DFT results

formula & symmetry & system & theory & remark & result & experiment \\
\hline
GaAl₂N₃ (gallium aluminum nitride) & #156 & 33% unlike-species pairs, P3m1 ordering & LDA & - & calculated E_g (direct) 3.306 eV & GaAl2N3 (alloy, P63mc): band gap = 4.87 eV (film, optical transmittance and reflectance) \\
AgMnO₂ (silver manganese oxide) & #63 & +2% (001) biaxial strain & PBEsol & doubtful & average DOS within approximately ±0.2 eV of the Fermi level 0.152 states/eV per atom; DOS spin polarization near E_F 79.96 % & - \\
Bi4 Sb2 Te9 & - & 2D sheet, +0.5% in-plane biaxial strain & PBEsol & - & ⟨d_NN⟩ 3.043 Å; thickness d from the bottommost to the topmost atom 7.464 Å; shortest center-to-vertex distance in the Te coordination polyhedron 2.968 Å; longest Te bond length in the first coordination shell 3.234 Å & - \\
L10 CoPt & - & - & TPSS & - & average DOS within approximately ±0.2 eV of the Fermi level 0.956 states/eV per atom; average Fermi velocity 4.024 10⁵ m/s; DOS spin polarization near E_F -62.69 %; highest spin magnetic moment among all atomic sites 2.034 μ_B & ordered moment = 1.7 μB (for Co, on a powder) \\